BaHfAu2Ga2 (space group P-6m2) was studied in PBEsol, where its elastic constant C33 equals 113.2 GPa, its elastic constant C44 equals 26.21 GPa, its Drude plasma energy (mean over directions) equals 3.279 eV, its Drude plasma energy (in the basal plane) equals 3.760 eV, its Drude plasma energy (along c) equals 1.997 eV and its resistivity times mean free path, ρλ (mean over directions) equals 22.44 10⁻¹⁶ Ω m².
Within LDA, WSnS$_{2}$Se$_{2}$ (space group No. 160) is found to have a formation energy of -0.42 eV/atom.
Hf$_{2}$Mo$_{2}$C$_{3}$N (space group No. 47) was studied in HSE06, where its density of states within about 0.2 eV of the Fermi level equals 0.203 states/eV per atom.
Ti3ReCo2 (space group P4/mmm) was studied in HISS, where its density of states within about 0.2 eV of the Fermi level equals 0.431 states/eV per atom.
Within HSEsol, ordered VW$_{0.5}$Mo$_{0.5}$ (space group No. 225) is found to have a lowest optical phonon at the zone centre (negative if imaginary) of 190.7 cm⁻¹.
Within MEAM (force field), MoPt$_{4}$ intermetallic (space group No. 87) ((001) plane strained biaxially by -0.5%) is found to have a lowest optical phonon at the zone centre (negative if imaginary) of 109.0 cm⁻¹.
Experiment gives unstrained Cu2SiS3 (Cc) a band gap of 2.56 eV (powder). Cu$_{2}$SiS$_{3}$ (space group No. 44) ((010) plane strained biaxially by -2.25%) was studied in r2SCAN, where its calculated smallest direct gap equals 0.629 eV.
Ba$_{2}$GaBiO$_{6}$ (barium gallium bismuth oxide) (space group No. 225) was studied in r2SCAN, where its volume equals 14.0 Å³/atom.
Within PBEsol, Ba3RaF8 (space group Pm-3m) is found to have a longitudinal speed of sound in a polycrystal of 4.109 km/s, a transverse speed of sound in a polycrystal of 2.124 km/s and an elastic Debye temperature of 262.0 K.
CaZnN (calcium zinc nitride) (space group No. 131) was studied in optB86b-vdW, where its density of states within about 0.2 eV of the Fermi level equals 0.406 states/eV per atom.
AuSnSb2 (space group Cmmm) was studied in mBEEF, where its density of states within about 0.2 eV of the Fermi level equals 0.445 states/eV per atom and its mean Fermi velocity equals 9.740 10⁵ m/s.
Within HISS, SiGe4C (space group P3m1) (+2.25% uniaxial strain along [1-100]) is found to have a volume of 18.6 Å³/atom.
Within PBEsol, wolframite-type scandium tantalate (+1% axial strain in the [100] direction) is found to have a lowest optical phonon at the zone centre (negative if imaginary) of 112.2 cm⁻¹, a mean electronic relative permittivity of 5.110 and a long-wavelength refractive index (mean over directions) of 2.261.
ordered NaZnGe$_{0.5}$Sn$_{0.5}$ (space group No. 187) was studied in r2SCAN (remark: without LO-TO splitting), where its highest zone-center phonon frequency equals 200 cm-1.
Within r²SCAN+D3(BJ)-ATM, RbCdInBr$_{6}$ (rubidium cadmium indium bromide) (space group No. 149) (remark: doubtful) is found to have a hole mass (harmonic mean over directions) of 2.394 m_e.
Zn2STe (space group R3m) was studied in Stillinger-Weber (force field), where its volume equals 24.3 Å³/atom.